DFT results

When the reaction Si-H* + Ru(PhEt)(Et-chd) → Si-Ru(Et-chd)(PhEt·H)* (Ru(PhEt)(Et-chd) = (1-ethyl-1,4-cyclohexadiene)(ethylbenzene)ruthenium) on Si(100)-(2×1), with one H on each dimer atom (1.18 nm² cell, gas at 10 Pa) is calculated with transition-state theory on rev-vdW-DF2//r2SCAN+rVV10 (remark: this method missed its lab check on sticking probabilities; a higher saddle may lie on the way; a lower path may exist; crowded by its periodic images; with estimated vibrations), the log10 of the surface reaction rate constant relative to the adsorbed state, k in s⁻¹, T = 250 °C is 0.1.
We ran HSE06-D3(BJ)//r2SCAN+rVV10 on the reaction Y* + 3 F* + 2 Sn(acac)2(g) → Y vacancy + YF(acac)2(g) + 2 SnF(acac)(g) at a top Y atom (originally bonded to 8 F) on YF3(010) (1.66 nm² cell) (remark: r2SCAN+rVV10 missed its lab check on which materials etch) and found that its energy of the overall reaction per atom removed is 4.25 eV.
When a missing oxygen atom neighboring interstitial hydrogen in monoclinic zirconium dioxide (O site (3 × Zr, 2.05–2.16 Å), q = +1) is calculated with r2SCAN meta-GGA (remark: such values missed their lab check; the H fills the vacancy), the O 1s XPS binding energy shift from the pristine host (initial-state approximation, one atom 3.3 Å away from the defect center) is 0.17 eV, the O 1s XPS binding energy shift from the pristine host (initial-state approximation, one atom 3.6 Å away from the defect center) is 0.19 eV, the O 1s XPS binding energy shift from the pristine host (initial-state approximation, one atom 4.0 Å away from the defect center) is 0.32 eV, the O 1s XPS binding energy shift from the pristine host (initial-state approximation, one atom 4.2 Å away from the defect center) is 0.25 eV and the O 1s XPS binding energy shift from the pristine host (initial-state approximation, one atom 4.3 Å away from the defect center) is 0.34 eV.
When w-ZnS:Mg with Mg at 8.33% of cation sites (0 GPa, Zn44Mg4S48 quasirandom supercell, single configuration) is calculated with DFT (PBEsol) (remark: not checked against measurements), the electromechanical coupling coefficient k_t² is 0.4 %.
When a Si dangling bond (backed by three Si) near the interface of SiO2 on Si(001) under 1.5% biaxial compression (depth in Si = 0.9 Å, relative to interface 2) is calculated with HISS (remark: one site in one model; the same calculation in HSE06 failed its lab check), the effective correlation energy U_eff at charge state 0 is 1.27 eV.
We ran r2SCAN meta-GGA on a substitutional carbon impurity at the oxygen site neighboring a substitutional nitrogen impurity at the oxygen site in monoclinic hafnia (P2_1/c, No. 14) (global-minimum configuration found for each charge state) (remark: not checked against measurements) and found that its defect relaxation volume in charge state +1 at E_F = E_VBM is 1.6 Å3, its relaxation volume at charge +1, Fermi level at the bottom of the conduction band is 2.5 Å3, its change in formation energy per unit tensile biaxial strain in the (001) plane for charge state +1 with the Fermi level at the valence band maximum is 48 meV/% and its strain derivative of the defect formation energy under uniaxial tension along [100], charge state +1, Fermi level at the VBM is -15 meV/%.
We ran r2SCAN+rVV10 on the etch step HF(g) → F (on 1 Ti) + H (on 1 Si) (HF breaking its H-F bond) on bare C54-TiSi2(001) (1.57 nm² supercell) (remark: not checked against measurements; a barrierless path may exist; the surface is metastable, as it has a lower form) and found that its activation barrier relative to the adsorbed state is 0.03 eV, its apparent activation barrier relative to the separated reactants is -0.70 eV and its E_b,rev is 1.49 eV.
We ran HSE06 hybrid DFT on C15 Cr2Ti (remark: not checked against measurements; this method has a lower state, which isn't used) and found that its Sharvin conductance per unit area through the (001) plane is 0.539 ×10¹⁵ S/m², its Sharvin conductance per unit area through the (110) plane is 0.555 ×10¹⁵ S/m², its Sharvin conductance per unit area through the (111) plane is 0.559 ×10¹⁵ S/m² and its ballistic conductance per area, mean over all planes is 0.554 ×10¹⁵ S/m².
We ran r2SCAN+rVV10 on polar Pca2₁ ZrO2 containing La on 6.25% of cation sites together with compensating O-site vacancies on 1.56% of O sites ((111)-oriented film at -3% biaxial strain, single Zr30La2O63 special quasirandom structure) (remark: not checked against measurements) and found that its computed electronic band gap (counting any defect levels) is 3.98 eV.
When the gas-phase silylation NbCl5 + SiHCl3 → Nb(SiCl3)Cl4 + HCl is calculated with r2SCAN-D4//ωB97X-D3(BJ) (remark: not checked against measurements), the 298 K activation enthalpy for the singlet channel measured from the separated-reactant asymptote is 121.7 kJ/mol.
When amorphous indium gallium oxide (1:5 In:Ga) with one O replaced by F (site-averaged) is calculated with HSE06 (relaxed in HSE06) (remark: a learned potential made the glass; not checked against measurements; some of its traps are shallow in r2SCAN, and may ionise in a larger cell), the charge-state transition level (+/−) under the CBM is -0.35 eV.
We ran RPBE//rev-vdW-DF2 on the reaction BCl3* → BCl2* + Cl* on Mo(321) precovered with 23.4 B per nm² (1.11 nm² cell) (remark: not checked against measurements; the surface itself rearranges; the layer rearranges into a lower form than its reference; an adsorbed state may be short-lived; the layer has a lower arrangement that the search missed) and found that its energy of reaction with all species adsorbed separately is -0.52 eV.
When BaSi2 (P6/mmm) (r2SCAN structure) is calculated with r2SCAN + Boltzmann transport with a constant mean free path (remark: this method missed its lab check; the lattice has imaginary phonons at 295 K in one or more functionals; the bands' parts of the mean Hall coefficient nearly cancel, so unequal scattering could change even its sign; so anisotropic that a polycrystal's value can lie far from the mean), the ordinary Hall coefficient for B ∥ a and ω_cτ ≪ 1 at 295 K (R_H < 0 for electrons) is -0.049 ×10⁻¹⁰ m³/C, the low-field ordinary Hall coefficient R_H at 295 K for B ∥ c is -1.46 ×10⁻¹⁰ m³/C and the direction-averaged ordinary low-field Hall coefficient R_H at 295 K (negative for electrons) is -0.520 ×10⁻¹⁰ m³/C.
When the silver–barium neutral-atom pair in isolation (state: lowest found, energy reference: free atoms) is calculated with scalar-relativistic MP2 (remark: not checked against measurements), the interatomic potential energy U(r) at r = 1 Å is 286.1 eV, the interatomic potential energy U(r) at r = 1.1 Å is 180.3 eV, the interatomic potential energy U(r) at r = 1.2 Å is 115.3 eV, the interatomic potential energy U(r) at r = 1.3 Å is 74.85 eV, the interatomic potential energy U(r) at r = 1.4 Å is 49.12 eV and the interatomic potential energy U(r) at r = 1.5 Å is 32.42 eV.
We ran r2SCAN+rVV10 on initially bare W(110), after adsorbing 10.6 Cl per nm² (0.85 nm² cell) (remark: from a provisional projection) and found that its ⟨ICOHP⟩ of Cl–W bonds, added Cl bound to 3 W is -2.42 eV and its mean ICOBI per Cl–W bond, added Cl with 3 W neighbors is 0.33.
When SiI2N(C(CH3)(NCH(CH3)2))(CH(CH3)2) on Si-terminated NiSi2(111) is calculated with RPBE//rev-vdW-DF2 (remark: the same calculation in rev-vdW-DF2 missed its lab check), the formation energy relative to CH4(g), NH3(g), SiH4(g), HI(g) and H2(g) is 7.86 eV.
We ran r2SCAN+rVV10 on Ti(OMe)4 adsorbed on bare RuAl(110) (coverage 1.00 per nm², intact) and found that its surface distortion energy is 0.33 eV, its adsorbate strain energy (distortion/interaction analysis) is 3.21 eV, its interaction energy between the distorted adsorbate and distorted surface is -6.28 eV and its adsorption energy contribution from nonlocal vdW correlation is -0.88 eV.
We ran r2SCAN on HSE06 geometries on C on O's site in α-Al2O3 (R-3c) (charge +1, spin 1/2, about C1 symmetry) (remark: this charge is never the stable one) and found that its spin population summed over all Al atoms is 0.10 electrons, its spin population summed over all C atoms is 0.68 electrons and its spin population summed over all O atoms is 0.23 electrons.
We ran HSE06 hybrid DFT on interstitial C in ZrSiO4 (I41/amd) (in the lowest form on its migration path) (remark: a rival form or path lies close; not checked against measurements) and found that its lowest eigenvalue of the elastic dipole tensor in charge state +4, with the Fermi level at the VBM (positive for lattice expansion) is 8.8 eV, its median eigenvalue of P_ij for q = +4 and E_F = E_v (positive = lattice expansion) is 13.0 eV and its largest eigenvalue of the defect force-dipole tensor at charge +4, with the Fermi level at the valence band edge (positive when the defect expands the lattice) is 22.3 eV.
When a V_O filled by two H in amorphous In-Ga-Zn-O, In:Ga:Zn = 3:1:1 is calculated with DD-PBE0 (remark: a learned potential made the glass; not checked against measurements; a larger cell would probably lower r2SCAN's barrier at most sites), the standard deviation across sites of the lowest single-step barrier for H2 formation from two metal-bound H atoms in charge state 0 is 0.22 eV.
When the reaction O-H* + MoO2Cl2 → O-MoO2Cl* + HCl at a full inhibitor layer of (dimethylamino)trimethylsilane (bound by SiMe3(NMe2) + H* → SiC3H9* + C2H7N; 2.5 per nm²), less one molecule per cell, on (101) surface of α-cristobalite SiO2 with 4.9 single Si-OH groups per nm² (1.63 nm² surface unit cell, gas-phase pressure of 10 Pa) is calculated with transition-state theory on HSE06-D3(BJ)//r2SCAN+rVV10 (remark: not checked against measurements; with estimated vibrations), the common logarithm of the net per-site reaction rate in s⁻¹ at 250 °C, competition from other reactions ignored is -0.9, the common logarithm of the net per-site reaction rate in s⁻¹ at 400 °C, competition from other reactions ignored is -0.9 and the common logarithm of the net per-site reaction rate in s⁻¹ at 550 °C, competition from other reactions ignored is -0.9.
We ran r2SCAN meta-GGA on an O atom (bonded to 2 Ga and 1 Zn at 1.84 to 2.03 Å) (the higher in coupling of 2 such) in amorphous gallium zinc oxide with an atomic Ga:Zn ratio of 5:1 (no defects, quench #2) (remark: such values missed their lab check; a learned potential made the glass; the sign means little, as η is near 1) and found that its C_Q(¹⁷O) is 2.32 MHz and its asymmetry parameter of the nuclear quadrupole interaction is 0.90.
We ran ωB97M-V/SMD//B3LYP-D4 on the oxidation of the Ge–Si bond in the SiGe cluster model Ge(OH)2F-SiH3 by H2O2 in aqueous solution (stepwise oxidative pathway, 1 M etchant, 3 added explicit waters) (remark: this method missed its lab check; in ωB97M-V/SMD it lies below a neighboring minimum, so is no barrier from that side) and found that its ΔG(TS3, H transfer) vs. separated reactants at 25 °C is -27.9 kJ/mol.
When the reaction SiCl3CH3* → CH3* + SiCl3* on Cu(111) is calculated with harmonic transition-state theory on rev-vdW-DF2 (remark: this method missed its lab check on barriers; a lower path, on which other bonds change too, may exist; only an estimate, as no saddle converged; further bonds break past the saddle), the log10 k_fwd (s⁻¹) at 200 °C is -1.3, the log10 k_fwd (s⁻¹) at 300 °C is 1.3, the log10 k_fwd (s⁻¹) at 400 °C is 3.2, the log10 of the site-normalized backward rate constant in s⁻¹ at unit coverages, 300 °C is 5.0 and the log10 of the probability of reaction per surface impingement from the gas at 300 °C is -11.5.
When SiIN(C(CH3)(NCH3))(CH3) adsorbed on Ru/Si-terminated CsCl-type RuSi(110) is calculated with rev-vdW-DF2, the Bader net charge Q_ads is -0.10 e, the work function change upon adsorption at one adsorbate per 0.97 nm² is -1.14 eV and the wavenumber of the stiffest harmonic adsorbate mode is 3089 cm-1.
When a bixbyite In2O3(111) slab with 4.5 H adatoms per nm² on its originally bare surface (1.78 nm² supercell) is calculated with r2SCAN+rVV10 (remark: a rebuilt layer, which a real surface needn't reach; electrons probably enter the slab's conduction band, so it's sensitive to the cell and method), the shift of the vacuum level from the unmodified surface, relative to the potential deep in the slab is -0.85 eV.
When an extra Cs atom in organosilicate glass (SiCOH) with CH2 as a quarter of its bridges (Fermi level at mid-gap) is calculated with r2SCAN meta-GGA (remark: not checked against measurements; the glass is a bond-switching model), the equilibrium charge state is 1 e.
When missing O atom with F added, near the boundary of amorphous Al2O3 on amorphous InGaZnO4 (1.4 Å into the a-Al2O3 from interface 2) is calculated with HSE06 hybrid DFT (remark: one site in one model; a nearby site is lower; a lower state of another sort isn't counted; a lower structure may be missing; not checked against measurements), the passivation energy with respect to molecular F2 for E_F at midgap of amorphous InGaZnO4 (exothermic < 0) is -3.43 eV and the DFT reaction energy of HF passivation with 1/2 H2 by-product, E_F at mid-gap in amorphous InGaZnO4 (negative values exothermic) is -0.52 eV.
We ran rev-vdW-DF2 on Pd3B (Pnma, No. 62) and found that its cell volume per atom is 12.8 Å3/atom. As measured, Pd3B (Pnma) has a volume of 12.49 Å³/atom (diffraction).
We ran RPBE//rev-vdW-DF2 on the surface reaction AlH(Me-amd)(ads) → AlH(ads) + Me-amd(ads) on Al/Ir-terminated IrAl(110) (Me-amd: N,N'-dimethylacetamidinate) (remark: a bond is so stretched that an adsorbate may be little more than its pieces) and found that its barrier height from the adsorbed reactant to the transition state is 1.92 eV.
When the gas-phase reaction Si(iPr)F3 → SiHF3 + propene is calculated with CCSD(T)//PBE0-D3(BJ) (remark: not checked against measurements), the single-step enthalpy barrier at 298 K is 357.9 kJ/mol.
When an isolated [10-10] nanowire with a diameter of 0.56 nm, made of Co (cobalt) (P6_3/mmc, No. 194) (10 atoms/cell, 300 K, I ∥ wire axis) is calculated with RPBE on rescaled PBEsol geometries (remark: not checked against measurements; a lower magnetic state may have been missed), the ballistic-limit conductance (chemical potential shift Δμ = -0.2 eV) is 2.94 G₀, the ballistic-limit conductance (chemical potential shift Δμ = -0.1 eV) is 3.81 G₀, the ballistic-limit conductance (chemical potential shift Δμ = +0.1 eV) is 4.69 G₀ and the ballistic-limit conductance (chemical potential shift Δμ = +0.2 eV) is 4.42 G₀.